DFT results

YZn2Si2 (C2/m), on the lattice of YAl2Si2 by r²SCAN -> density of states within about 0.2 eV of the Fermi level 0.303 states/eV per atom, Drude plasma energy (mean over directions) 5.845 eV, resistivity times mean free path, ρλ (mean over directions) 12.97 10⁻¹⁶ Ω m²
Hf2ZrTiO8 (Cmm2), -2.4% biaxial strain in the (001) plane by LDA -> computed band gap 2.57 eV
trigonal In₂Al₂PBi₃ (P3m1) by SOGGA -> elastic constant C44 15.37 GPa, Poisson's ratio (Hill average) 0.321, longitudinal speed of sound in a polycrystal 3.355 km/s, transverse speed of sound in a polycrystal 1.721 km/s, elastic Debye temperature 182.3 K
NbMoGe2Si2 (Amm2) by AM05 -> formation energy -0.45 eV per atom
trigonal ordered KSe₀.₂₅S₀.₇₅ (P3m1) by PET-OMAD-S (machine-learned potential) -> shear modulus (Hill average) 9.64 GPa, Young's modulus (Hill average) 24.30 GPa, highest zone-centre vibration of the computed cell 443.3 cm⁻¹, energy of mixing from KS and KSe in the P63/mmc structure 5.629 meV/atom, Poisson's ratio (Hill average) 0.260, longitudinal speed of sound in a polycrystal 3.601 km/s
rhombohedral WIn₆O₁₂ (R-3) by GGA-PBEsol -> volume 12.3 Å³ per atom; vs experiment: volume = 12.19 Å³/atom (diffraction)
Ni2Se (Cmcm) by HSE -> computed band gap 0.00 eV
Al5B2P2Sb5 (R3m) by PET-MAD-S 1.6 (machine-learned potential) -> elastic constant C44 33.66 GPa, Poisson's ratio (Hill average) 0.280, Vickers hardness (empirical estimate) 5.068 GPa, longitudinal speed of sound in a polycrystal 5.157 km/s, transverse speed of sound in a polycrystal 2.851 km/s, elastic Debye temperature 328.9 K
monoclinic Rb₂H₂Te (C2/c) by PET-OMat-S (machine-learned potential) -> volume 31.9 Å³ per atom
Mg3ZnO4 (P3m1), -2% uniaxial strain along [0001] by r²SCAN -> lattice constant a 3.257 Å, lattice constant c 10.20 Å, density 3.583 g/cm³, mean distance to the nearest neighbour 1.963 Å, shortest distance from O to its first shell of neighbours 1.956 Å, longest distance from O to its first shell of neighbours 1.980 Å
CaAg4Sb2 (R-3m) by HSE -> bulk modulus 55 GPa
triclinic Zn₄MgTe₂Se₃ (P1) by r²SCAN -> mean electronic relative permittivity 6.473, long-wavelength refractive index (mean over directions) 2.544
tetragonal Ta₂Hf₂C₃ (I4/mmm) by GGA-PBEsol -> formation energy -0.70 eV per atom
rhombohedral ThOHBr (R-3m) by r²SCAN+D3(BJ) -> lowest optical phonon at the zone centre (negative if imaginary) 57.14 cm⁻¹
trigonal PtSn₂Zr₂S₁₀ (P-3m1), at 0.5 GPa by r²SCAN+D3(BJ) -> change in volume -1.573 %
monoclinic AuRbTeSe₂ (C2/c) by GGA-PBEsol (remark: doubtful) -> static dielectric constant 15.5
cubic ZnAgYLa (F-43m) by r²SCAN -> lowest optical phonon at the zone centre (negative if imaginary) 73.49 cm⁻¹
monoclinic ZrTaHfSi₆ (P2), on the lattice of HfTaVSi6 by r²SCAN -> density of states within about 0.2 eV of the Fermi level 0.234 states/eV per atom
trigonal MoTlLiF₆ (P312) by PET-OMat-S (machine-learned potential) -> bulk modulus 26 GPa
Hf2GaO (Cm) by r²SCAN -> volume 15.3 Å³ per atom
MgCdHgZnSe4 (Pm) by r²SCAN -> formation energy -0.82 eV per atom
hexagonal HfN (P6₃/mmc) by r²SCAN-L -> density of states within about 0.2 eV of the Fermi level 0.265 states/eV per atom, mean Fermi velocity 5.126 10⁵ m/s
Pd2PtSn (P4/mmm), -1.5% biaxial strain in the (001) plane by MACE-MPA-0 (machine-learned potential) -> lowest optical phonon at the zone centre (negative if imaginary) 93.86 cm⁻¹
tetragonal HgLi₂SiTe₄ (I-42m) by GGA-PBEsol -> computed smallest direct gap 0.852 eV